Calculated properties

In experiments on SiC (3C, F-43m), the Debye temperature is 1200 K. In experiments on SiC (alpha, P63mc), the Poisson's ratio is 0.14 (ceramic, 298 K, hot-pressed). In experiments on SiC (phase not stated), the longitudinal speed of sound is 12000 m/s (ceramic, sintered, typical value) and the transverse speed of sound is 7485 m/s (ceramic). Calculations on SiC (space group R-3m) with PET-OMat-S (machine-learned potential) yield an elastic constant C44 of 130.9 GPa, a Poisson's ratio (Hill average) of 0.096, a longitudinal speed of sound in a polycrystal of 11.97 km/s, a transverse speed of sound in a polycrystal of 8.004 km/s and an elastic Debye temperature of 1167 K. With PET-OMat-S (machine-learned potential), we obtain for NbZr2CN2 (space group #156) a volume of 12.0 Å³ per atom. With PET-OMAD-S (machine-learned potential), we obtain for Sb3AlPAs3 (space group #6) a volume of 23.0 Å³ per atom. With PBE+U, we obtain for Tb2Gd3Pt3 (space group #193) a lattice constant a of 8.533 Å and a lattice constant c of 6.309 Å. Calculations on K3Ta2NbO9 (space group #123) (+2% isotropic strain within the (110) plane) with GGA-PBEsol yield an energy relative to the unstrained cell of 11.70 meV/atom and a mean in-plane stress, positive in tension of 7.316 GPa. Experimentally, unstrained LiAlO2 (P41212) has a volume of 10.43 Å³/atom (345 K, diffraction). With GGA-PBEsol, we obtain for lithium aluminate (space group #92) (-0.5% isotropic strain within the (001) plane) a volume of 10.4 Å³ per atom. With r2SCAN meta-GGA, we obtain for Ti3V3Al2C4 (space group #156) a volume of 11.7 Å³ per atom. With r2SCAN meta-GGA, we obtain for Hf5ZrN6 (space group #10) (uniaxial [010] strain of +1%) a longest distance from N to its first shell of neighbours of 2.316 Å and a mean transverse strain of -0.282 %.